With r2SCAN meta-GGA, we obtain for cubic Mn4Zn3Pd (Im-3m) (remark: doubtful: it includes the strain energy of another functional's geometry) a formation energy from the elements of -0.1 eV/atom.
With DFT (PBEsol), we obtain for orthorhombic ordered Zr0.2Hf0.8N (Immm) a formation energy from the elements of -2.0 eV/atom.
With HSE06 hybrid DFT, we obtain for tetragonal ordered KTa0.5Nb0.5O3 (P4/mmm) a theoretical smallest valence-to-conduction band gap at the same k-point of 3.416 eV.
With DFT-LDA, we obtain for corundum vanadium trioxide (R-3c) ([0001] axis strained uniaxially by +2.4%) (remark: doubtful) a N(E) within ~0.2 eV of EF of 0.399 states/eV per atom and a spin polarisation of the electronic states near the Fermi level of -12.36 %.
Calculations on trigonal PbGe2Se3 (P-3m1) with DFT (PBE) yield a C44 of 51.86 GPa, a ν_VRH of 0.217, a polycrystalline longitudinal sound velocity of 3.973 km/s, an isotropic aggregate VS of 2.387 km/s and an elastic Debye temperature θD of 268.8 K.
With DFT-LDA, we obtain for orthorhombic ordered Mg0.5Zn0.5F2 (Cmmm) ([010] axis strained uniaxially by +1.6%) a volume per atom of 11 Å³/atom.
Calculations on w-indium(III) nitride with DFT (PBE) (remark: without LO-TO splitting) yield a highest optical phonon frequency at Γ of 540 cm-1. As measured, InN (F-43m) has a highest zone-centre phonon of 457 cm⁻¹ (film, Raman scattering).
With PET-OMat-S (machine-learned potential), we obtain for chalcopyrite copper indium sulfide ((100)-plane biaxial strain: -2%) an energy difference ΔE with respect to the unstrained lattice of 3.809 meV atom⁻¹ and a mean biaxial stress (tension positive) of -1.408 GPa.
With DFT (PBEsol), we obtain for rhombohedral Au2CdMnCl6 (R3) a volume per atom of 23 Å³/atom.
With PBE+U, we obtain for triclinic NiZn2V6O18 (P-1) a largest local spin magnetic moment μ_spin of 1.770 μB.
Calculations on a two-dimensional (2D) nanosheet of Cd2ZnCl6 (strained +1.2% along both in-plane axes) with DFT-LDA yield an electron affinity of 3.9 eV.
With DFT (PBE), we obtain for Ti2CN (Pmm2) (+2.4% biaxial strain in the (100) plane) a lattice constant a of 2.665 Å, a b-axis lattice constant of 3.049 Å, a unit-cell parameter c of 5.277 Å, a ρ of 4.715 g/cc, a mean nearest-neighbour distance of 2.203 Å and a shortest N–neighbor distance in the first coordination shell of 2.197 Å.
With r2SCAN meta-GGA, we obtain for monoclinic ordered Hf0.5Ti0.5C (Cm) a N(E) within ~0.4 eV of EF of 0.131 states/eV per atom.
With DFT (PBEsol), we obtain for trigonal tellurium (P3121) a volume per atom of 32 Å³/atom. Experiment gives it a volume of 33.99 Å³/atom (diffraction).
Calculations on monoclinic Ca3HgCu2O6 (P2/m) with DFT (PBE) yield a theoretical energy gap of 0.0 eV.
With DFT-LDA, we obtain for ZnMnS2 (R3m) (remark: not the ground state) a volume per atom of 19 Å³/atom.
Calculations on NiCu4Al7 (Pmmm) with MACE-MPA-0 (machine-learned potential) yield a formation energy from the elements of -0.1 eV/atom.
Calculations on tetragonal lutetium tantalate (LuTaO4) (P-4m2) with LDA (VWN) (remark: doubtful) yield an electron effective mass m* of 0.63 m0.
Calculations on hexagonal ScZn2Te3H (P-6m2) with PET-MAD-S 1.6 (machine-learned potential) yield a modulus of rigidity (Hill average) of 23.11 GPa, a Hill Young's modulus EH of 61.78 GPa, a C11 of 93.62 GPa, a C12 of 49.13 GPa, a C13 of 39.94 GPa and a C33 of 125.5 GPa.
Calculations on hexagonal platinum digermanide (PtGe2) (P6/mmm) with PET-OMat-S (machine-learned potential) yield a relative total energy (Pnnm phase taken as zero) of 537.9 meV atom⁻¹.
With SevenNet-l3i5 (machine-learned potential), we obtain for tetragonal NaBiF2Br2 (P4mm) ((001)-plane biaxial strain: +1%) a wavenumber of the lowest-lying optical phonon at the Brillouin zone centre (negative if imaginary) of -33.31 cm-1.
With r2SCAN meta-GGA, we obtain for PtZnSeTe (P4/mmm) (+2.4% uniaxial strain along [110]) a mean transverse normal strain of -0.478 %.
With PBE+U, we obtain for cubic BeFe5O8 (F-43m) a formation energy from the elements of -1.8 eV/atom.
Calculations on hexagonal indium monotelluride (InTe) (P63/mmc) ((0001)-plane biaxial strain: -1.2%) with PBE+D3(BJ) yield a lattice constant a of 4.258 Å, a unit-cell parameter c of 17.67 Å, a ρ of 5.804 g/cc, a mean nearest-neighbour distance of 2.815 Å, a shortest In–neighbor distance in the first coordination shell of 2.782 Å and a distance from indium to the furthest atom in its first coordination sphere of 2.847 Å. In experiments on unstrained InTe (I4/mcm), the density is 6.29 g/cm³ (298 K).